| formula | space group | system | method | remark | cell volume per atom [Å3/atom] | measured |
|---|---|---|---|---|---|---|
| silver bismuthate (AgBiO3) | R-3, no. 148 | - | PBE+D3 | - | 15.1 | volume 14.81 Å³/atom (diffraction) |
| Ag4FCl3 | P4/mmm, no. 123 | biaxially strained by -0.5% in the (110) plane | PBEsol | - | 18.8 | - |
| Pb2Pd | I4/mmm | - | vdW-DF-C09 | - | 23.9 | Pb2Pd (I4/mcm): volume 22.95 Å³/atom (diffraction) |
| In3PAsSb | Cm, no. 8 | uniaxial [100] strain of +1.5% | SevenNet-0 (machine-learned potential) | - | 30.8 | - |
| Ba2ScNbO6 | P4/mmm, no. 123 | uniaxial [110] strain of +1% | PBE | - | 14.4 | - |
| Hg2B | P42/mnm, no. 136 | - | PBE | - | 19.4 | - |
| SiGe | P3m1, no. 156 | - | Tersoff (force field) | - | 21.3 | - |
| AuCu3-type YIn3 | Pm-3m | - | PBEsol | - | 23.8 | volume 24.33 Å³/atom (diffraction) |
| RuCo | Pm-3m, no. 221 | - | LDA | - | 11.7 | - |
| Si2GeSn | Cm, no. 8 | biaxially strained by +0.5% in the (001) plane | GFN1-xTB (tight binding) | - | 24.8 | - |
| Ba3Ti2SnO9 | Pmm2, no. 25 | - | PBEsol | - | 13.2 | - |
| InGa2N3 | P3m1, no. 156 | biaxially strained by +2% in the (0001) plane | PBEsol | - | 13.1 | - |
| bismuth tantalate (BiTaO4) | Cmmm, no. 65 | - | MACE-MPA-0 (machine-learned potential) | - | 14.6 | BiTaO4 (Pnna): volume 13.72 Å³/atom (diffraction) |
| zirconium silicon sulfide (ZrSiS) | P4/nmm, no. 129 | biaxially strained by +2.4% in the (001) plane | PBE | - | 17.7 | unstrained ZrSiS (P4/nmm): volume 16.86 Å³/atom (diffraction) |
| MnNi2Si | P42/mmc, no. 131 | - | PBEsol | not the ground state | 11.2 | - |
| NaKGeF6 | F-43m, no. 216 | - | PBE | - | 15.8 | - |